With PBE, we obtain for HfZrO4 (Cmmm) (remark: doubtful: it includes the strain energy of another functional's geometry) a formation energy of -3.47 eV/atom.

With MACE-MPA-0 (machine-learned potential), we obtain for SnSi₂O₆ (No. 21) (+1.2% uniaxial strain along [010]) an energy relative to the unstrained cell of 0.421 meV/atom and a uniaxial stress, positive in tension of 0.701 GPa.

With SevenNet-0 (machine-learned potential), we obtain for WMoIrPt (No. 25) a bulk modulus of 306 GPa.

Calculations on WTi3Si2Ge2 (Pm) (-2.4% biaxial strain in the (001) plane) with PBEsol yield an energy relative to the unstrained cell of 14.82 meV/atom and a mean in-plane stress, positive in tension of -6.495 GPa.

With PBEsol, we obtain for SnSiGe₂ (No. 115) a formation energy of 0.07 eV/atom.

With PBEsol, we obtain for TiTaAlC (No. 164) a lattice constant a of 3.058 Å, a lattice constant c of 13.76 Å, a density of 7.982 g/cm³, a mean distance to the nearest neighbour of 2.311 Å, a shortest distance from Ta to its first shell of neighbours of 2.161 Å and a longest distance from Ta to its first shell of neighbours of 2.161 Å.

With GLLB-SC, we obtain for ZrSnS₃Se (No. 156) (at 6 GPa) a calculated band gap of 0.75 eV.

With PBEsol, we obtain for AgCl (Pm-3m) a volume of 18.5 Å³/atom. As measured, AgCl (Fm-3m) has a volume of 21.33 Å³/atom (diffraction).